| formula | space group | system | method | result | experiment |
|---|---|---|---|---|---|
| Mg3Be2SSe4 | I-4m2, tetragonal | - | r²SCAN | arithmetic mean of the Voigt and Reuss shear moduli 25.98 GPa; isotropic Young's modulus in the Voigt–Reuss–Hill (VRH) scheme 68.50 GPa; elastic constant C11 107.2 GPa; elastic constant C12 26.00 GPa; elastic constant C13 49.99 GPa | - |
| Cd3N2 | P-3m1, trigonal | - | r2SCAN+D3(BJ)-ATM | volume per atom 15.0 Å3/atom | - |
| SnAl2MgO6 | P-3m1, trigonal | under an applied pressure of 4.5 GPa | SCAN+rVV10 | volume per atom 10.5 Å3/atom | - |
| ordered WS0.75Se1.25 | Pm, monoclinic | -0.8% biaxial strain parallel to (001) | MS2 | m_h* (harmonic average over directions) 0.833 m₀ | - |
| Pb2GeSiP4 | I-4, tetragonal | - | PET-OMat-S (machine-learned potential) | volume per atom 24.1 Å3/atom | - |
| BaCaMnO4 | I4mm | +1.5% uniaxial strain along [001] | PBEsol | magnetic moment 0.00 μB per atom | - |
| ε-Fe3C | - | -2.25% biaxial strain parallel to (0001) | SCAN | magnetic moment 1.64 μB per atom | unstrained Fe3C (cementite, Pnma): saturation moment per atom 1.2 μB (291 K, average per Fe atom at 18 C) |
| Ni2CoMn | Pmmm, orthorhombic | +1.5% biaxial strain parallel to (001) | LDA | average DOS within approximately ±0.4 eV of the Fermi level 1.341 states/eV per atom; largest local magnetic moment (spin contribution) 2.656 μB | - |
| AuCu5 | Pmmn | - | r²SCAN | lattice constant a 3.631 Å; cell length b 7.887 Å; c-axis length 5.265 Å; calculated density 11.34 g/cm³; mean nearest-neighbour (NN) spacing 2.543 Å; shortest Au–neighbor distance in the first coordination shell 2.617 Å | - |
| Zn2MgS3 | P-3m1, trigonal | - | MACE-MPA-0 (machine-learned potential) | ΔE_f -0.81 eV per atom | - |
| B20 PtAl | P213 | +1.5% uniaxial strain along [110], other dimensions held | r2SCAN+SOC | average DOS within approximately ±0.2 eV of the Fermi level 0.195 states/eV per atom; strain-induced change in total energy 3.071 meV per atom; uniaxial tensile stress (negative in compression) 4.412 GPa | - |
| monoclinic WMgO4 | - | +0.5% biaxial strain parallel to (001) | HSE06 | computed bandgap energy 4.87 eV | unstrained WMgO4 (wolframite, monoclinic, P2/c): band gap 4.06 eV |
| InCs2Sb | P2_1/m, monoclinic | - | HSE06 | computed minimum vertical band gap 0.802 eV; m_h* (harmonic average over directions) 1.257 m₀ | - |
| Ta2W3Mo2 | R-3m | +2% biaxial strain in the (0001) plane | TASK | average DOS within approximately ±0.2 eV of the Fermi level 0.371 states/eV per atom | - |
| Cu3Co2Mo3 | P-62m, hexagonal | - | MACE-MPA-0 (machine-learned potential) | elastic constant C44 57.20 GPa; ν_H 0.364; longitudinal wave velocity of the polycrystalline aggregate 5.009 km/s; transverse sound velocity v_t of the polycrystalline aggregate 2.317 km/s; Debye temperature Θ_D from the average sound velocity 328.5 K | - |
| Sb4Se3 | R-3m, rhombohedral | +1.5% biaxial strain parallel to (0001) | PET-OMAD-S+D3(BJ) (machine-learned potential) | strain-induced change in total energy 1.220 meV per atom; mean in-plane stress σ_∥ (positive = tensile) 0.610 GPa | - |